Calculations on ordered AlP0.5As0.25Sb0.25 (space group Pmm2, orthorhombic) (P = 6 GPa) with PBE yield a hole mass (harmonic mean over directions) of 0.356 m_e.
With PBEsol, we obtain for ordered Na0.5Li0.5TaO3 (space group Pmm2, orthorhombic) (remark: doubtful) a hole mass (harmonic mean over directions) of 1.692 m_e.
Calculations on In2GaAl3N6 (space group P3m1, trigonal) with PBEsol+D3(BJ) yield a hole mass (harmonic mean over directions) of 0.513 m_e.
Calculations on W3MoSe8 (space group Pmm2) (+3% uniaxial strain along [010], other dimensions held) with PBE+D3(BJ) yield a hole mass (harmonic mean over directions) of 0.989 m_e, an energy relative to the unstrained cell of 2.892 meV/atom and a uniaxial stress, positive in tension of 1.522 GPa.
With GLLB-SC, we obtain for Cu2InScO4 (space group P-31m, trigonal) (+3% axial strain in the [0001] direction) a hole mass (harmonic mean over directions) of 2.560 m_e.
Calculations on NaSbO3 (space group P4/mbm) with PBE (remark: doubtful) yield a hole mass (harmonic mean over directions) of 1.290 m_e.
Calculations on ordered InTe0.125S0.125Se0.75 (space group Cm, monoclinic) (under biaxial strain of +1.6% in the (100) plane, other dimensions fixed) with r2SCAN yield a hole mass (harmonic mean over directions) of 0.209 m_e.
With PW91, we obtain for TiSiO4 (space group Cmmm) a hole mass (harmonic mean over directions) of 1.907 m_e.
With PBE, we obtain for GaAl2N3 (space group P3m1, trigonal) (under biaxial strain of +1% in the (0001) plane, other dimensions fixed) a hole mass (harmonic mean over directions) of 0.718 m_e, an energy relative to the unstrained cell of 3.036 meV/atom and a mean in-plane stress, positive in tension of 4.535 GPa.
With RPBE, we obtain for SnGeSi2O8 (space group Pmmm) a hole mass (harmonic mean over directions) of 1.580 m_e.
Calculations on ordered WS1.75Te0.25 (space group Cm, monoclinic) (+1.6% axial strain in the [100] direction) with GLLB-SC yield a hole mass (harmonic mean over directions) of 0.728 m_e.
Calculations on La2ScAlO6 (space group P4/mmm, tetragonal) with vdW-DF yield a hole mass (harmonic mean over directions) of 0.781 m_e.
With PBE, we obtain for CdSnSi2O7 (space group C2) (+1.5% biaxial strain in the (001) plane) a hole mass (harmonic mean over directions) of 1.971 m_e, an energy relative to the unstrained cell of 3.172 meV/atom and a mean in-plane stress, positive in tension of 2.904 GPa.
With r2SCAN, we obtain for hexagonal perovskite rubidium nickel chloride (remark: doubtful) a hole mass (harmonic mean over directions) of 1.439 m_e.
With PBE, we obtain for BaGa2ZrO6 (space group P4/mmm, tetragonal) (lattice fixed to that of BaAl2ZrO6) a hole mass (harmonic mean over directions) of 1.049 m_e.
With PBEsol, we obtain for a 2D form of ordered MoS1.5Se0.5 (+1.5% uniaxial strain along the shortest lattice vector) (remark: doubtful) a hole mass (harmonic mean over directions) of 0.589 m_e.
Calculations on TlCu7O4 (space group P2/m, monoclinic) with PBE yield a hole mass (harmonic mean over directions) of 1.237 m_e.
Calculations on BiTeCl (bismuth tellurochloride) (space group P6_3mc, hexagonal) (ε = +1.5% along [0001], all other strain components zero) with rVV10 yield a hole mass (harmonic mean over directions) of 0.699 m_e, an energy relative to the unstrained cell of 0.664 meV/atom and a uniaxial stress, positive in tension of 0.405 GPa.
Calculations on HfSiO4 (space group Fmmm) (-2.4% uniaxial strain along [010]) with r2SCAN yield a hole mass (harmonic mean over directions) of 1.818 m_e, an energy relative to the unstrained cell of 2.440 meV/atom and a uniaxial stress, positive in tension of -1.277 GPa.
With rSCAN, we obtain for LuInTa2O8 (space group P2, monoclinic) (remark: doubtful) a hole mass (harmonic mean over directions) of 1.617 m_e.
With PBE, we obtain for SiGeO4 (space group P21) (+1.5% biaxial strain in the (001) plane) (remark: doubtful) a hole mass (harmonic mean over directions) of 3.138 m_e.
Calculations on ordered Sn0.25Si0.75O2 (space group C2, monoclinic) (+3% axial strain in the [010] direction) with PBEsol (remark: doubtful) yield a hole mass (harmonic mean over directions) of 5.091 m_e.
Calculations on Rb2Pd3Te4 (space group Fddd, orthorhombic) (+1% axial strain in the [100] direction) with PBE yield a hole mass (harmonic mean over directions) of 0.753 m_e, an energy relative to the unstrained cell of 0.193 meV/atom and a uniaxial stress, positive in tension of 0.189 GPa.
With GLLB-SC, we obtain for cubic CsPbBr3 (space group Pm-3m) a hole mass (harmonic mean over directions) of 0.194 m_e. Experimentally, CsPbBr3 (Pnma) has a hole mass of 0.24 m_e (single crystal, angle-resolved photoelectron spectroscopy).
Calculations on TiO2 (titanium dioxide) (space group P4_2/nmc, tetragonal) (lattice fixed to that of ZrO2) with PBE+U yield a hole mass (harmonic mean over directions) of 1.186 m_e. Measurements on unstrained TiO2 (anatase, I41/amd) find a hole mass of 0.8 m_e (298 K).
With r2SCAN, we obtain for CsPbBrCl2 perovskite (space group P4/mmm, tetragonal) (-1% equibiaxial strain in (100)) a hole mass (harmonic mean over directions) of 0.189 m_e, an energy relative to the unstrained cell of 1.743 meV/atom and a mean in-plane stress, positive in tension of -0.636 GPa.
With LDA, we obtain for ordered Sc0.25Al0.75BN2 (space group Pm, monoclinic) a hole mass (harmonic mean over directions) of 0.939 m_e.
With PBE, we obtain for ordered GeZr0.5Hf0.5O3 (space group Pmm2, orthorhombic) (remark: doubtful) a hole mass (harmonic mean over directions) of 0.729 m_e.
With LDA, we obtain for ordered ZnSn0.5Ge0.5N2 (space group Pc, monoclinic) (remark: doubtful: the differences between the cells may be largely numerical noise or rounding) a hole mass (harmonic mean over directions) of 0.298 m_e.
Calculations on TlNbS3 (space group Pnma, orthorhombic) with LAK yield a hole mass (harmonic mean over directions) of 1.225 m_e.
With AM05, we obtain for ordered In0.4Ga0.2Al0.4P (space group Cm, monoclinic) (-2% equibiaxial strain in (001)) a hole mass (harmonic mean over directions) of 0.253 m_e.
With PBEsol+U, we obtain for LuGaAl2O6 (space group Cm, monoclinic) a hole mass (harmonic mean over directions) of 2.286 m_e.